DFT results

When Si$_5$Ge$_2$CSn$_2$ [Imm2] is calculated with PBEsol, the lattice constant a is 3.853 Å, the lattice constant b is 3.872 Å, the lattice constant c is 27.87 Å, the density is 4.275 g/cm³, the mean distance to the nearest neighbour is 2.319 Å and the shortest distance from Ge to its first shell of neighbours is 2.370 Å.
We ran PBEsol on K2NaBiF6 [P4/mmm, no. 123] (at 1.5 GPa) and found that its lattice constant a is 4.456 Å, its lattice constant c is 9.042 Å, its density is 3.924 g/cm³, its mean distance to the nearest neighbour is 2.315 Å, its shortest distance from Na to its first shell of neighbours is 2.228 Å and its longest distance from Na to its first shell of neighbours is 2.323 Å.
When Ta$_5$MoN$_6$ [P$\bar{3}$1m] is calculated with PBE, the lattice constant a is 5.043 Å, the lattice constant c is 5.874 Å, the density is 13.92 g/cm³ and the mean distance to the nearest neighbour is 2.229 Å.
When goethite (HFeO$_2$) [Pnma] is calculated with PBE, the lattice constant a is 10.03 Å, the lattice constant b is 3.020 Å, the lattice constant c is 4.662 Å, the density is 4.181 g/cm³, the mean distance to the nearest neighbour is 1.434 Å and the shortest distance from Fe to its first shell of neighbours is 1.882 Å. In experiments on it, a = 9.956, b = 3.021, c = 4.608 Å (295 K, on the paper's own axes) and the density is 4.3 g/cm³ (goethite, specific gravity).